β-PbO2 [P42/mnm], -0.75% uniaxial strain along [100] by r²SCAN -> atomic volume 14.1 Å³ per atom; vs expt.: unstrained PbO2 (P42/mnm): volume = 13.88 Å³/atom (diffraction)
AgNb2B6 [P6/mmm] by LDA -> enthalpy of formation -0.25 eV per atom
Rb2AuH5 [I4mm] by WC -> enthalpy of formation -0.26 eV per atom
TiSiTa2C4 [P2/m] by HSEsol -> DOS within ~0.2 eV of EF 0.256 states/eV per atom